{"compound": "NaCa2", "space_group": "P4/nmm", "method": "r2SCAN", "computed band gap [eV]": 0.00}
{"compound": "TlTaS3", "space_group": "Pnma", "method": "HSE06+D3", "computed band gap [eV]": 0.72, "measured": "band gap = 0.78 eV (chain structure of edge-sharing double octahedra, powder, optical measurement)"}